{"compound": "BiCoMnSb₃", "space_group": "Pm", "method": "PBEsol", "DOS within ~0.4 eV of E_F [states/eV per atom]": 0.552, "DOS spin polarization near E_F [%]": -24.29, "largest on-site spin moment [Bohr magnetons]": 3.025}
{"compound": "ordered In₀.₂₅Ga₀.₇₅Sb₀.₇₅As₀.₂₅", "space_group": "Amm2", "method": "PBE", "remark": "doubtful", "θ_D from the mean sound velocity [K]": 228.5}
{"compound": "copper(II) oxide", "space_group": "P4₂/mmc", "method": "PBE", "remark": "doubtful", "heat of formation [eV/atom]": -0.54, "experiment": "CuO (monoclinic, C2/c): formation enthalpy -157.3 kJ/mol, or -0.8152 eV/atom"}
{"compound": "ordered In₀.₈Ga₀.₂Sb (1 0 0) surface", "space_group": "Imm2", "system": "4.6 Å film", "method": "PBEsol", "E_vac − E_CBM [eV]": 3.79}
{"compound": "WMoNbS₆", "space_group": "P1", "method": "vdW-DF", "remark": "doubtful", "DOS within ~0.4 eV of E_F [states/eV per atom]": 0.329}
{"compound": "ordered Ta₀.₅Nb₀.₅P", "space_group": "Pc", "method": "PET-OMat-S (machine-learned potential)", "atomic volume [Å3/atom]": 16.0}
{"compound": "CuPt-ordered In2AsSb", "space_group": "R3m", "system": "(11-20) surface, 4.5 Å film", "method": "WC", "E_vac − E_CBM [eV]": 3.56}
{"compound": "PbGeO₄", "space_group": "Pmn2₁", "system": "neutral germanium monovacancy (V_Ge), 24-atom cell", "method": "LDA", "mean outward NN displacement Δr around the defect [Å]": 0.106, "maximum host-atom displacement Δr_max [Å]": 0.323}
{"compound": "Ga₂YLaO₆", "space_group": "I4̄2m", "method": "PBE", "theoretical band-gap energy [eV]": 3.42}
{"compound": "CsCl-type AlPt (1 1 0) surface", "system": "10.9 Å film", "method": "SevenNet-l3i5 (machine-learned potential)", "γ_surf [J/m²]": 0.85}
{"compound": "Ti₂FeS₂Se₂", "space_group": "C2/m", "method": "MACE-MPA-0 (machine-learned potential)", "atomic volume [Å3/atom]": 17.4}
{"compound": "LiGaSe2", "space_group": "I-42d", "system": "(110) surface, 8.3 Å film", "method": "PBEsol", "theoretical band-gap energy [eV]": 2.34, "experiment": "bulk LiGaSe2 (I-42d): band gap 3.4 eV (powder, optical band gap)"}
{"compound": "Y₂Ge₂Te₅", "space_group": "P3̄m1", "method": "rVV10", "a [Å]": 4.364, "lattice constant c [Å]": 17.57}
{"compound": "AgCuIn4", "space_group": "Cmme", "system": "(110) surface, 4.7 Å film", "method": "optB88-vdW", "theoretical band-gap energy [eV]": 0.00}
{"compound": "PtSnS₄", "space_group": "C2/m", "system": "nanosheet, 2 layers", "method": "PBE+D3(BJ)", "cleaving energy [J/m²]": 0.45}
{"compound": "ordered In₀.₈Al₀.₂P", "space_group": "Cm", "system": "phosphorus-site germanium (Ge_P) (site 1 of 5), 1 in 15", "method": "PBE", "remark": "doubtful", "M_tot per cell [Bohr magnetons]": 0.480, "largest on-site spin moment [Bohr magnetons]": 0.032}
{"compound": "ThTe₂I₂", "space_group": "C2/m", "system": "nanosheet, 1 layer", "method": "PET-MAD-S 1.6+D3(BJ) (machine-learned potential)", "heat of formation [eV/atom]": -1.28}
{"compound": "In₂Sc₂AlYN₆", "space_group": "C2", "method": "PBEsol", "remark": "doubtful: it includes the strain energy of another functional's geometry", "alloy formation enthalpy from the Imm2 parent compounds YScInN₃ and AlScInN₃ [meV per atom]": 19.12}
{"compound": "ScHf₂N₃", "space_group": "Immm", "method": "PBEsol", "atomic volume [Å3/atom]": 11.2}
{"compound": "ordered Hf₀.₅Ti₀.₅N (112̄0) surface", "space_group": "P6̄m2", "system": "7.6 Å film", "method": "PBE", "average nearest-neighbour interatomic distance [Å]": 2.080, "film thickness measured between the outermost atomic centers [Å]": 6.132, "minimum distance between any two atoms [Å]": 1.962}
{"compound": "LaCu2InO4", "space_group": "C2/m", "system": "(010) surface, 9.1 Å film", "method": "r2SCAN", "γ_surf [J/m²]": 0.71}
{"compound": "lead diiodide (0 0 1) surface", "space_group": "P4₂/mnm", "system": "4.7 Å film", "method": "HSE06@PBE", "theoretical band-gap energy [eV]": 3.29, "experiment": "bulk PbI2 (hexagonal, P-3m1): band gap 2.57 eV"}
{"compound": "HfCaSi₂", "space_group": "Amm2", "method": "MACE-MPA-0 (machine-learned potential)", "G_VRH [GPa]": 62.10, "Hill-averaged Young's modulus [GPa]": 153.0, "Poisson's ratio (Voigt–Reuss–Hill average)": 0.232, "longitudinal acoustic velocity (polycrystalline average) [km/s]": 5.495, "transverse wave speed c_T in a polycrystalline solid [km/s]": 3.245, "θ_D from the mean sound velocity [K]": 398.8}
{"compound": "silicon dioxide", "space_group": "Ima2", "system": "neutral oxygen monovacancy (V_O) (site 3 of 3), 36-atom cell", "method": "PBE", "theoretical largest energy gap near the Fermi level [eV]": 5.300, "theoretical energy separation between the highest filled and lowest empty states [eV]": 5.300, "experiment": "undoped SiO2 (phase not stated): band gap 9.0 eV (300 K)"}
{"compound": "ordered Ta₀.₅Nb₀.₅C", "space_group": "P6̄m2", "system": "carbon-site oxygen (O_C) (next to 6 Ta), 1 in 16", "method": "PBE", "DOS within ~0.4 eV of E_F [states/eV per atom]": 0.249}
{"compound": "titanium orthosilicate", "space_group": "P2/c", "system": "oxygen-site nitrogen (N_O) (next to 2 Si and 1 Ti), 4.17% N", "method": "vdW-DF-cx", "M_tot per cell [Bohr magnetons]": 1, "largest on-site spin moment [Bohr magnetons]": 0.660}
{"compound": "ordered Sn₀.₂Si₀.₃Ge₀.₅", "space_group": "Cm", "system": "germanium-site arsenic (As_Ge) (site 2 of 5), 1 in 15", "method": "r2SCAN", "remark": "doubtful", "substitutional energy [eV]": 0.43}
{"compound": "Y2ScAlN4", "space_group": "P2/m", "system": "neutral Al vacancy, 32-atom cell, from the pure elements", "method": "RPBE", "remark": "doubtful: it includes the strain energy of another functional's geometry", "E_form [eV]": 6.91}
{"compound": "IrRu", "space_group": "R3̄m", "method": "PBEsol", "atomic volume [Å3/atom]": 13.7}
{"compound": "orthorhombic nickel germanide (0 1 0) surface", "system": "3.4 Å film", "method": "LDA", "average nearest-neighbour interatomic distance [Å]": 2.326, "film thickness measured between the outermost atomic centers [Å]": 2.598, "minimum distance between any two atoms [Å]": 2.326}
{"compound": "Sc3Ga2N5", "space_group": "Immm", "method": "PET-OMat-S (machine-learned potential)", "G_VRH [GPa]": 92.83, "Hill-averaged Young's modulus [GPa]": 240.1, "Poisson's ratio (Voigt–Reuss–Hill average)": 0.293, "longitudinal acoustic velocity (polycrystalline average) [km/s]": 7.765, "transverse wave speed c_T in a polycrystalline solid [km/s]": 4.201, "θ_D from the mean sound velocity [K]": 630.1}
{"compound": "TiTaRu2", "space_group": "P4/mmm", "system": "(110) surface, 4.3 Å film", "method": "PBEsol", "remark": "doubtful", "DOS within ~0.2 eV of E_F [states/eV per atom]": 0.841}